compound & space group & case & functional & remark & highest-frequency Γ mode without LO–TO splitting [cm^-1] & experiment \\
\hline
Na$_{2}$HgBr$_{4}$ & Cmmm & - & PET-OMat-S (machine-learned potential) & without LO-TO splitting & 171 & - \\
In2Ga5P5Sb2 & R3m & - & SevenNet-0 (machine-learned potential) & without LO-TO splitting & 345 & - \\
MoCoGaC & P$\bar{6}$m2 & - & DFT-HSE06 & without LO-TO splitting & 615 & - \\
Ba$_{2}$ScS$_{4}$ & I4/mmm & - & SevenNet-l3i5 (machine-learned potential) & without LO-TO splitting & 338 & - \\
C$_{12}$H$_{4}$N$_{4}$S$_{3}$ & Pna2$_{1}$ & at 3 GPa & MACE-MPA-0+D3(BJ) (machine-learned potential) & without LO-TO splitting & 3163 & - \\
W$_{2}$Nb$_{2}$C$_{3}$ & C2/m & - & PET-MAD-S 1.6 (machine-learned potential) & without LO-TO splitting & 691 & - \\
Cd$_{4}$MgS$_{4}$Te & Imm2 & - & PET-OMAD-S (machine-learned potential) & without LO-TO splitting & 336 & - \\
Ru$_{4}$PtNi & P3m1 & - & PET-OMat-S (machine-learned potential) & without LO-TO splitting & 273 & - \\
CrAg$_{3}$S$_{4}$ & P$\bar{4}$3m & - & MACE-MPA-0 (machine-learned potential) & without LO-TO splitting & 356 & - \\
HfTiNbGa & P4mm & - & DFT-HSE06 & without LO-TO splitting & 258 & - \\
MnCo4Al2Cd & Pmmm & - & PET-OMat-S (machine-learned potential) & without LO-TO splitting & 326 & - \\
delafossite CuInO$_{2}$ & R$\bar{3}$m & - & DFT-PBEsol & without LO-TO splitting & 656 & highest zone-centre phonon 678 cm⁻¹ (3-layer polytype, powder, Raman) \\
CS$_{2}$ & P4$_{2}$/mnm & +2.25% biaxial strain in (001), no Poisson relaxation & DFT (LDA) & without LO-TO splitting & 1532 & unstrained CS2 (Cmce): highest zone-centre phonon 1530 cm⁻¹ (ATR infrared) \\
COS & R3m & at 4.5 GPa & rev-vdW-DF2 & without LO-TO splitting & 1992 & COS (R3m): highest zone-centre phonon 2004 cm⁻¹ (film, 65 K, infrared transmission at normal incidence) \\
PdCdCu$_{3}$ & C2/c & - & DFT-PBEsol & without LO-TO splitting & 238 & - \\
CO$_{2}$ & Pnma & at 3 GPa & HSE06+D3 & without LO-TO splitting & 2497 & CO2 (alpha-CO2 (cubic), Pa-3): highest zone-centre phonon 2344 cm⁻¹ (film, 65 K, infrared transmission spectroscopy) \\
VCoSi & R$\bar{3}$m & - & DFT-PBEsol & without LO-TO splitting & 379 & - \\
TiCo$_{4}$Pt & F$\bar{4}$3m & - & EAM (force field) & without LO-TO splitting & 446 & - \\
Ti$_{10}$Mn$_{8}$FeNi & I4/mmm & - & DFT-PBEsol & without LO-TO splitting & 334 & - \\
LaSr$_{3}$Pd & I4mm & - & DFT-HSE06 & without LO-TO splitting & 141 & - \\
La$_{4}$AgAuSn$_{4}$ & Cm & - & PET-OMAD-S (machine-learned potential) & without LO-TO splitting & 159 & - \\
Cd$_{3}$SbCl$_{3}$ & Pm & - & DFT-PBEsol & without LO-TO splitting & 245 & - \\
Ti$_{6}$NbWFe$_{4}$ & I4/mmm & - & PET-OMat-S (machine-learned potential) & without LO-TO splitting & 339 & - \\
Hg$_{4}$SnTe$_{4}$Se & Cm & - & PET-OMat-S+D3(BJ) (machine-learned potential) & without LO-TO splitting & 161 & - \\